Experimentally, LiCl (Fm-3m) has a volume of 17.00 Å³/atom (diffraction). We ran r2SCAN meta-GGA on lithium chloride (LiCl) (space group Pnma) and found that its volume is 21 Å^3/atom.

Measurements on Ag3In (Pm-3m) find a volume of 17.79 Å³/atom (diffraction). We ran r2SCAN meta-GGA on Ag3In (space group P6_3/mmc) and found that its volume is 18 Å^3/atom.

We ran r2SCAN meta-GGA on KPd2S3 (space group R-3m) and found that its volume is 23 Å^3/atom.

We ran r2SCAN+rVV10 on RbAl3Te5 (space group Cm) and found that its volume is 34 Å^3/atom.